Computed values

When CH3O adsorbed on the (0001) face of ruthenium with an existing adlayer of 1.3 EtCp/nm² (A = 1.59 nm²) is calculated with rev-vdW-DF2 (remark: this method missed its lab check on clean surfaces; the clean surface's cell may differ in width), the weakening of adsorption relative to the clean surface (positive if weaker) is 0.12 eV.
When an In atom (bonded to 5 O and 1 H; to 6 O without the defect; 2.15 Å from the defect) at interstitial H (charge -1; as H on metal; nearest metals In at 1.8 Å, In at 2.1 Å, In at 2.9 Å, In at 2.9 Å and In at 3.2 Å) in a-In–Ga–Zn–O with cation ratio In:Ga:Zn = 10:1:1 is calculated with DFT (r2SCAN) (remark: such values missed their lab check, which had only other elements; a learned potential made the glass; usually not the lowest form at this charge), the QCC C_Q for In-115 is 176 MHz and the η_Q is 0.75.
We ran r2SCAN-D4//ωB97X-D3(BJ) on the gas-phase ion-pair formation e⁻ + GaCl2(OSiMe3) → GaCl2⁻ + OSiMe3⁺ (rearranged) + e⁻ (remark: not checked against measurements) and found that its thermodynamic energy threshold E_thr at 0 K is 7.41 eV.
When a shorted KNbO3-based FeCAP (P4mm phase, (001) orientation) with Al(001) electrodes (16 cation planes thick, ending in NbO2 below and KO above, fcc Al strained to fit the film, abrupt single-domain model, polarized away from the top interface) is calculated with LDA on r2SCAN+rVV10 geometries (remark: not checked against measurements; an electrode reconstructed; sensitive to the k-mesh; carriers spilled into the film in r2SCAN+rVV10, so barriers and fields reflect a pinned band edge, not the interface), the out-of-plane internal field E_int in the film (positive if parallel to the polarization) is -1.0 MV/cm.
We ran DFT (PBEsol) on O migration in bulk fcc Al (remark: the same calculation in r2SCAN missed its lab check) and found that its energy of substitutional O relative to the lowest-energy O configuration there is 0.69 eV and its relative stability of the O interstitial (energy above the lowest-energy O state there) is 0.00 eV.
We ran DFT (r2SCAN) on La-doped wurtzite AlN with La on 33.3% of cation sites ((0001) film, ε_xx = ε_yy = -2%, single SQS cell (Al32La16N48), single ferroelectric domain) (remark: the same calculation in r2SCAN+rVV10 missed its lab check) and found that its clamped-film piezoelectric coefficient d33,f along the film normal is 2.79 pm/V.
When the gas-phase reaction GaBr3(PH3) → GaBr3 + PH3 is calculated with CCSD(T)//PBE0-D3(BJ), the bond-breaking enthalpy at 298 K is 60.9 kJ mol⁻¹.
When the removal of one surface atom as H2O(g) on pristine monoclinic HfO2(-111) slab after adding 3.1 HCl per nm² as adsorbate (cell area 1.31 nm²) is calculated with HSE06//r2SCAN+rVV10 (remark: not checked against measurements; a rebuilt layer, which a real surface needn't reach; an upper bound), the energy required for removal at the least strongly held site found, any ligands being taken from the surface is 1.94 eV.
We ran binary-encounter-Bethe (BEB) theory on Hartree-Fock orbitals with an ωB97M-V threshold on gaseous WO2Br (name: bromodioxotungsten) (remark: not checked against measurements; Hartree-Fock's electronic state may differ from DFT's) and found that its total ionisation cross section σ_ion for 10 eV electrons is 0.00236 Å², its total ionisation cross section σ_ion for 12 eV electrons is 0.127 Å², its total ionisation cross section σ_ion for 15 eV electrons is 0.915 Å², its total ionisation cross section σ_ion for 20 eV electrons is 3.12 Å², its total ionisation cross section σ_ion for 30 eV electrons is 6.26 Å² and its total ionisation cross section σ_ion for 50 eV electrons is 8.95 Å².
We ran HSE06 on r2SCAN+rVV10 geometries on TiO2:Ge (α-PbO2 structure, 4 Ge_Ti in the 8-f.u. cell) (stress-free P1 structure, one SQS configuration) (remark: not checked against measurements; the α-PbO2-type cell's phonons weren't tested) and found that its theoretical energy band gap is 4.1 eV.
We ran r2SCAN+rVV10 on the reaction [S]* + Ru(EtCp)2 → EtCp* + [S]Ru(EtCp)* (Ru(EtCp)2 = bis(ethylcyclopentadienyl)ruthenium) at a full inhibitor layer of butanethiol (bound by BuSH → C4H9* + S* + ½ H2; 2.7 per nm²) on bare tungsten(110) (supercell area of 1.48 nm²) (remark: not checked against measurements; a product has no bond to the surface, and might desorb; the separated products may be too high) and found that its reaction energy between isolated reactants and isolated products is 6.56 eV.
When interfacial F in the Mo(110)/Ta-TaN(0001) coincidence interface (Ta-terminated TaN, WC structure type) (one solute per 1.05 nm² of interface, lattice-matched at 15:14 surface cells with a 0.4° twist, mismatch strain of 1.4% and -0.7% taken up by TaN) is calculated with DFT (r2SCAN) (remark: this method missed its lab check; an idealized interface, with no sites tried inside the TaN; the host has moments that may be an artifact), the Rice-Wang strengthening energy per solute atom (positive = strengthening, negative = embrittling), solute remaining on the Mo surface is -3.38 eV and the change in ideal work of separation per area, solute remaining on the Mo surface is -0.51 J m⁻².
When a vacancy on the zinc sublattice complexed with copper at the zinc position in wurtzite zinc monoxide (space group P63mc) (charge +1, spin 2, about C1 symmetry, nucleus: Cu with 4 O at 1.82 to 1.94 Å, part of the defect and with the most spin) is calculated with r2SCAN on HSE06 geometries (remark: transition-metal guests' couplings missed their lab check; the ground state is unsure; sensitive to the k-mesh; much of the isotropic part may be the PAW potential's error; the orbital term is left out, and may be large), the isotropic hyperfine coupling constant a_iso for ⁶³Cu is -96.0 MHz.
When the reaction Si-CH3 + HCl → Si-Cl + CH4 of one molecule with one Si-CH3 bond in amorphous SiC:H with a hydrogen content of 42 at.% (simulation cell Si40C44H60) (at one 1.89 Å bond picked as typical, with the attacked Si bonded to 4 C, and the leaving C to 3 H and 1 Si at angles of 111°, 111° and 112° to the bond, in the product) is calculated with r2SCAN+rVV10 (remark: the glass is a bond-switching model), the Bader effective charge of the Si being attacked is 2.74 e and the net atomic charge of the molecule's Cl from Bader analysis is -0.77 e.
In the lab, S2Ta3 (Aem2) shows a = 7.478, b = 17.222, c = 5.605 Å (diffraction, on the paper's own axes). When orthorhombic S2Ta3 (space group Aem2) (c < a < b setting) is calculated with DFT (r2SCAN), the lattice parameter a is 7.498 Å, the b lattice parameter is 17.328 Å and the lattice constant c is 5.645 Å.
We ran harmonic transition-state theory on RPBE//rev-vdW-DF2 on the reaction SiH2N(C(CH3)(NCH3))(CH3)* → SiHN(C(CH3)(NCH3))(CH3)* + H* on Co/Si-terminated CoSi(100) and found that its 200 °C forward rate constant, log10(k/s⁻¹) is 8.8, its 300 °C forward rate constant, log10(k/s⁻¹) is 9.5, its 400 °C forward rate constant, log10(k/s⁻¹) is 10.0 and its log10 of the reverse rate coefficient in s⁻¹ per surface site at 300 °C, for unit coverages of the reacting species is 12.1.
We ran PBEsol (partly with r2SCAN force constants) + T-matrix and Boltzmann transport on a boron interstitial defect in zinc-blende GeSi (space group F-43m) (modeled as ordered, q = +1 defects at 1E20/cm³, 300 K, single-mode relaxation-time approximation, no phonon scattering by electrons or holes) (remark: the same calculation in r2SCAN missed its lab check on dopants that give free carriers; from a small supercell, whose images affect the defect strongly; the real, disordered material conducts heat much less well) and found that its ν at 50% cumulative κ_L is 1.6 THz and its phonon mean-free-path threshold below which 50% of heat conduction occurs is 1100 nm.
When TeH(NCO) → Te(NCO) + H (gas phase) is calculated with ωB97M-V//ωB97X-D3(BJ) (remark: not checked against measurements), the bond dissociation energy (BDE) at 0 K is 2.54 eV.
When the gas-phase dissociation ScH2(NH2)⁻ → ScH(NH2)⁻ + H is calculated with ωB97M-V//ωB97X-D3(BJ) (remark: not checked against measurements), the energy of dissociation at 0 K is 3.01 eV.
When C6* chain scission to CCCC* and C2* over Si-terminated NiSi2(111) (chain-C6: a chain of bare carbon atoms) is calculated with RPBE//rev-vdW-DF2 (remark: the surface itself rearranges), the E_TS − E_IS, with the adsorbed reactant as initial state is 1.79 eV.
We ran HSE06 on r2SCAN geometries on an In atom (bonded to 6 O and 1 H; to 6 O without the defect; 1.93 Å from the defect) at interstitial H (charge -1; as H on metal; nearest metals Zn at 1.7 Å, In at 1.9 Å, Zn at 2.4 Å, In at 3.1 Å and Ga at 3.5 Å) in amorphous-phase InGaZnO4 (remark: such values missed their lab check, which had only other elements; a learned potential made the glass; usually not the lowest form at this charge) and found that its QCC C_Q for In-115 is 165 MHz.
When the gas-phase dissociative electron attachment e⁻ + Se(NH2)(NEtMe) → Se(NH2) + NEtMe⁻ is calculated with ωB97M-V//ωB97X-D3(BJ) (remark: not checked against measurements), the thermodynamic energy threshold E_thr at 0 K is 1.32 eV.
We ran r2SCAN+rVV10 on β-Ga2O3(010) prehydroxylated to 5.8 terminal and 5.8 bridging OH per nm² and then modified by exchanging 11.6 OH per nm² for Cl (cell area 1.37 nm²) (remark: a rebuilt layer, which a real surface needn't reach) and found that its highest occupied energy level in the top half of the slab with respect to vacuum is -8.03 eV and its LUMO level of the upper half of the slab relative to vacuum is -4.94 eV.
When an O atom (bonded to 2 In and 1 Ga; 2.85 Å from the defect) at interstitial H (charge +1; as a hydroxyl; nearest metals Zn at 2.2 Å, Ga at 2.5 Å, Ga at 2.8 Å, Zn at 2.8 Å and In at 3.0 Å) in a-In–Ga–Zn–O with cation ratio In:Ga:Zn = 3:1:2 is calculated with LAK on r2SCAN geometries (remark: such values missed their lab check; a learned potential made the glass), the NQCC C_Q for ¹⁷O is 4.00 MHz.